Computed values

According to PET-OMat-S (machine-learned potential), NiPd2Rh [No. 25] has a Voigt–Reuss–Hill shear modulus of 65.67 GPa, an E_VRH of 175.3 GPa, a polycrystalline Poisson's ratio ν (Hill average) of 0.334, a longitudinal acoustic velocity (polycrystalline average) of 4.879 km s⁻¹, a transverse sound velocity vt of the polycrystalline aggregate of 2.433 km s⁻¹ and a Debye temperature ΘD from the average sound velocity of 337.1 K. According to PBE, Pd2CoMn [No. 47] (+0.5% uniaxial strain along [001]) has an average volume per atom of 14.1 Å3/atom. At the SevenNet-0 (machine-learned potential) level, Zn2PtPd [No. 123] (remark: without LO-TO splitting) shows a highest-frequency Γ mode without LO–TO splitting of 178 1/cm. At the r2SCAN level, Li9Si4 [No. 194] shows a near-Fermi-level density of states (DOS, window half-width ≈ 0.4 eV) of 0.199 states/eV per atom. According to vdW-DF-cx, Ti2TaHfSi4 [No. 25] (at 6 GPa) has an average volume per atom of 14.9 Å3/atom. In experiments on Ge2SeS (alloy, Pnma), the smallest direct gap is 1.38 eV (polarised absorption and photoreflectance). According to r2SCAN, Ge2SeS [Pmc21] has a computed lowest direct bandgap of 1.301 eV. According to PBE+U, MnMgC2O6 [No. 148] has a lattice parameter a of 4.761 Å and a c of 15.52 Å. In experiments on ZnCu2GeSe4 (I-42m) at ambient pressure, the volume is 21.73 Å³/atom (diffraction). At the PBE level, stannite-type ZnCu2GeSe4 (at 2 GPa) shows an average volume per atom of 21.9 Å3/atom. At the LDA level, L12 PtNi3 (remark: doubtful) shows an average electron speed at the Fermi level of 2.366 10⁵ m/s. According to PBEsol, Mg2Cd2S3Te [No. 47] (at 2 GPa) has a near-Fermi-level density of states (DOS, window half-width ≈ 0.2 eV) of 0.082 states/eV per atom. According to PBE, PtCo3GeSi3 [No. 146] (-0.75% biaxial strain in the (11-20) plane) has an average volume per atom of 12.1 Å3/atom. According to PBE0@PBE, Ga6PAs5 [P3m1] (-2.4% biaxial strain in the (10-10) plane) has a computed bandgap energy of 1.79 eV.